DFT results

Formula & Symmetry & Case & Theory & Result & expt. \\
\hline
intermetallic Sr$_{2}$In$_{2}$GaPb & P3m1 & Ga$_{\mathrm{i}}$ (q = 0), 24-atom cell & PBE+D3 & density of states N(E) averaged over approximately E$_{F}$ ± 0.4 eV 0.374 states/eV per atom & - \\
MgO (magnesium oxide) & Fm$\bar{3}$m & (1 1 0) facet, 6.0 Å film & PBE0@PBE & electron affinity 2.19 eV & MgO (rocksalt, Fm-3m): electron affinity = 0.85 eV (300 K) \\
AlGaP$_{2}$O$_{8}$ & C2 & - & MACE-MPA-0 (machine-learned potential) & Θ$_{D}$ (elastic) 410.9 K & - \\
betaII-Li$_{3}$VO$_{4}$ & - & v$_{\mathrm{O}}$ (q = 0) (site 3 of 3), 32-atom cell, from the pure elements & PBE & ΔE$_{f}$ 5.51 eV & - \\
corundum-type In2O3 & R-3c & (0001) surface, 9.7 Å film & HSE06@PBE & calculated smallest direct gap 2.812 eV & bulk In2O3 (cubic, Ia-3): band gap = 2.8 eV \\
KFe2As2 & I4/mmm & (101) surface, 3.6 Å film & PBE & average nearest-neighbor distance 2.541 Å; slab thickness between the outermost nuclei 2.655 Å; minimum atomic pair distance r$_{min}$ 2.329 Å & - \\
NiP$_{2}$SnSe$_{6}$ & C2 & - & rev-vdW-DF2 & largest local spin magnetic moment μ$_{spin}$ 1.014 μ_B & - \\
intermetallic Fe$_{2}$PtPd & Pmmm & - & LDA & calculated E$_{g}$ 0.00 eV & - \\
ordered Zr$_{0.2}$Ti$_{0.8}$N & Immm & (0 0 1) facet, 22.7 Å film & optB88-vdW & density of states N(E) averaged over approximately E$_{F}$ ± 0.2 eV 0.457 states/eV per atom & - \\
wurtzite AlN & P63mc & (10-10) surface, 5.4 Å film & PBEsol & ionization potential (IP) 5.75 eV & AlN (P63mc): ionisation energy = 9.5 eV (air-exposed epitaxial film, unchanged after sputter and anneal, synchrotron ARUPS) \\
BiSb3Te6 & - & sheet & HSE06@PBE & electron affinity 4.17 eV & - \\
ilmenite-type LiNbO$_{3}$ & R$\bar{3}$ & F$_{\mathrm{O}}$, 1 in 24 & PBEsol & ΔE$_{sub}$ 0.47 eV & - \\
ordered PtGe$_{0.5}$Si$_{0.5}$ & Pmc2$_{1}$ & - & PET-OMAD-S (machine-learned potential) & lowest zone-center optical phonon frequency (negative if imaginary) 11.64 cm-1 & - \\
1T-HfSe2 & P-3m1 & sheet, 4 layers & PBE & calculated E$_{g}$ 0.36 eV & bulk HfSe2 (P-3m1): band gap = 1.1 eV \\
SnGe$_{2}$O$_{6}$ & C2/c & - & SevenNet-l3i5 (machine-learned potential) & formation energy per atom -1.59 eV atom⁻¹ & - \\
BaSe$_{2}$ (barium selenide) & C2/c & (0 1 0) facet, 7.2 Å film & HSE06@PBE & ionization potential (IP) 4.35 eV & - \\